{"compound": "BaAuSi", "space_group": "P213", "system": "neutral Ba vacancy", "method": "r2SCAN", "change of the net moment by a vacancy [μB]": 0.00}
{"compound": "tetragonal Ni₈FeO₉", "space_group": "I4/mmm, no. 139", "method": "r2SCAN+U", "net magnetic moment [μB per atom]": 0.0}
{"compound": "cubic FeRh₃(221) surface", "space_group": "Pm3̄m, no. 221", "method": "r2SCAN", "surface energy [J/m²]": 2.4}
{"compound": "Ag2Te", "space_group": "P1", "method": "r2SCAN+rVV10", "density [g/cm³]": 8.07, "cohesive energy [eV/atom]": 3.00, "experiment": "Ag2Te (P21/c): cohesive energy = 2.82 eV per atom (heats of formation); Ag2Te (hessite, P21/c): density = 8.4 g/cm³ (calculated from X-ray cell)"}
{"compound": "tetragonal Bi₂ThO₄Te", "space_group": "P4/mmm, no. 123", "method": "r2SCAN+rVV10", "density [g/cm³]": 9.65, "energy above competing phases [meV/atom]": 28, "cohesive energy [eV/atom]": 5.33}
{"compound": "TlInS2", "space_group": "R-3m", "method": "HSE06", "formation energy [eV per atom]": -0.6}
{"compound": "orthorhombic Co₆GeSi", "space_group": "Pmmn, no. 59", "method": "r2SCAN", "formation energy [eV per atom]": -0.1}
{"compound": "monoclinic Li₂LaSiN₃", "space_group": "C2/m, no. 12", "method": "r2SCAN", "net magnetic moment [μB per atom]": 0.0}
{"compound": "NaCuAl2S4", "space_group": "Pc", "method": "r2SCAN", "formation energy [eV per atom]": -1.2}
{"compound": "tetragonal Hg₅TeS₄", "space_group": "I4̄, no. 82", "method": "HSE06", "theoretical band gap [eV]": 0.3}
{"compound": "triclinic Cu₁₄MgHg₆In₁₃BS₃₅", "space_group": "P1, no. 1", "method": "r2SCANh", "theoretical band gap [eV]": 0.8}
{"compound": "orthorhombic Ca₁₅Ir₁₆In₈", "space_group": "Pmm2, no. 25", "system": "no spin", "method": "r2SCAN", "volume [Å³ per atom]": 22}
{"compound": "Ti2ReNi2Ga", "space_group": "P-3m1", "system": "(11-20) surface", "method": "learned potential, on a structure that it relaxed and DFT didn't", "adsorption energy of CO by a learned potential, on a structure that it relaxed and DFT didn't [eV]": -1.82}
{"compound": "monoclinic BaThSiO₅", "space_group": "P2₁/c, no. 14", "method": "r2SCAN", "net magnetic moment [μB per atom]": 0.0}
{"compound": "ReAsTeO7", "space_group": "Pc", "method": "HSE06", "theoretical band gap [eV]": 4.2}
{"compound": "Cu2HgSnSeS3", "space_group": "Cm", "method": "r2SCAN", "density [g/cm³]": 5.84, "energy above competing phases [meV/atom]": 27, "cohesive energy [eV/atom]": 3.22}
{"compound": "monoclinic KPtVO₄(001) surface", "space_group": "C2/m, no. 12", "method": "r2SCAN+rVV10", "ionization potential [eV]": 3.6}
{"compound": "rhombohedral NiSiO₃", "space_group": "R3̄, no. 148", "method": "HSE06", "theoretical band gap [eV]": 5.3}
{"compound": "monoclinic CuP₁₅", "space_group": "P2₁/m, no. 11", "method": "r2SCAN", "net magnetic moment [μB per atom]": 0.0}
{"compound": "GaAlO3", "space_group": "R-3", "method": "HSE06", "theoretical band gap [eV]": 6.0, "experiment": "GaAlO3 (alloy, R-3c): band gap = 6.45 eV (film, XPS energy-loss onset)"}
{"compound": "Hf3SnO8", "space_group": "P2/c", "method": "r2SCAN", "net magnetic moment [μB per atom]": 0.0}
{"compound": "orthorhombic La₂MgTe₃Se", "space_group": "Pnma, no. 62", "method": "HSE06", "theoretical least direct gap [eV]": 2.55, "density [g/cm³]": 4.85, "energy above competing phases [meV/atom]": 76}
{"compound": "tetragonal SrCa₃Y₂Hf₈Cu₃Te₆", "space_group": "I4/mmm, no. 139", "method": "r2SCAN", "volume [Å³ per atom]": 26}
{"compound": "monoclinic W₆PoSe₅S₆", "space_group": "C2/m, no. 12", "method": "a fit to the RPA's screening (on r2SCAN's bands)", "inverse range of the screening [Å⁻¹]": 1.33}